Computed values

Crystal, Space group, Case, Method, Remark, Result, experimental value
Ba2ZrTiN4, #99, under biaxial strain of +2.4% in the (001) plane, HSE06 hybrid DFT, -, lowest zone-center optical phonon frequency (negative if imaginary) 77.07 1/cm, -
A15 V3Ge, -, uniaxially strained by -2.4% along [110], PBEsol+DMFT, -, calculated electronic band gap 0.00 eV, "unstrained V3Ge (Pm-3n): band gap 0 eV (a metal, no gap)"
ScAlSi, #109, -, DFT (PBEsol), doubtful, basal-plane ρe-ph at room temperature 39.16 μΩ cm; ρph(300 K) along c 37.57 μΩ cm; e-ph coupling constant 0.160; electron mean free path at room temperature 13.63 nm, -
Ba2Cd2Au4LiZn, #21, -, r2SCAN meta-GGA, -, heat of formation -0.57 eV/atom, -
Pd5Ge, #12, at the lattice parameters of Cu5Ge, HSE06 hybrid DFT, -, average DOS within approximately ±0.2 eV of the Fermi level 0.430 states/eV per atom, -
double perovskite barium indium tantalate, -, -, HSE06 hybrid DFT, -, "calculated direct gap Eg,dir 5.958 eV", -
ScC2, #191, at the lattice parameters of ScB2, r2SCAN meta-GGA, -, average DOS within approximately ±0.2 eV of the Fermi level 0.466 states/eV per atom; Fermi velocity averaged over the Fermi surface 6.316 10⁵ m/s, -
BaV2PdO8, P-3, -, vdW-DF2, -, ΘD (elastic) 343.3 K, -
Hf2BiN, #194, -, HSE06 hybrid DFT, -, heat of formation -0.84 eV/atom, -
Rb2KTlCl4, #10, -, PET-OMat-S (machine-learned potential), -, compression modulus 15 GPa, -
LiIn3P2Se2, P-4m2, -, DFT (PBEsol), -, mean atomic volume 25.5 A^3/atom, -
Mo2RhPt, #47, -, DFT-LDA, -, mean atomic volume 14.4 A^3/atom, -
IrPtNi2Si2, #99, -, r2SCAN+SOC, -, average DOS within approximately ±0.2 eV of the Fermi level 0.427 states/eV per atom, -
Sm2Ag2ZnHgGa4, C222, -, PET-OMat-S (machine-learned potential), -, heat of formation -0.41 eV/atom, -
BaPd2Sn2, C2/m, +1.6% uniaxial strain along [100], HSE06 hybrid DFT, -, average DOS within approximately ±0.2 eV of the Fermi level 0.459 states/eV per atom; E(ε) − E(0) 1.216 meV/atom; tension-positive uniaxial stress 0.798 GPa, -
Y6C2NO3, C2/m, at 4 GPa, r2SCAN meta-GGA, -, mean atomic volume 14.5 A^3/atom, -
Y3GeS2, #164, -, r2SCAN meta-GGA, -, "density 4.891 g/cm^3; mean nearest-neighbor separation 2.808 Å; lattice parameter a 4.029 Å; cell parameter along the c axis 9.746 Å; ⟨dNN⟩ (Y site, 6-fold coordination) 2.838 Å", -
InGaB2N4, #38, uniaxially strained by +2.4% along [010], r2SCAN meta-GGA, without LO-TO splitting, highest-frequency Γ mode without LO–TO splitting 934 1/cm, -
Ti2Pt2AlSb, #122, -, PET-OMat-S (machine-learned potential), -, mean atomic volume 19.1 A^3/atom, -
TiW2O8, #164, -, vdW-DF-C09, doubtful: it includes the strain energy of another functional's geometry, heat of formation -2.50 eV/atom, -
TeO2, C2, -1.5% biaxial strain in the (100) plane, r2SCAN meta-GGA, -, lowest zone-center optical phonon frequency (negative if imaginary) 108.3 1/cm; ⟨ε∞⟩ 4.506; polarization-averaged long-wavelength refractive index 2.123, "unstrained TeO2 (P41212): refractive index 2.26 (at 633 nm); unstrained TeO2 (alpha, tetragonal paratellurite, P41212): electronic permittivity 5.38 (single crystal, along c, 300 K, FT-IR reflectance)"
NaInGeO4, #82, -, r2SCAN+rVV10, -, mean atomic volume 15.8 A^3/atom, -
ZrIr2As2, #139, -, MACE-MPA-0 (machine-learned potential), doubtful: it relaxed to a cell whose proportions differ from the given one's by over 8%; without LO-TO splitting, highest-frequency Γ mode without LO–TO splitting 275 1/cm, -
Cs2KRbTe2, #115, -, HSE06 hybrid DFT, doubtful: it includes the strain energy of another functional's geometry, mixing energy relative to CsRbTe and CsKTe in the F-43m structure 0.508 meV/atom, -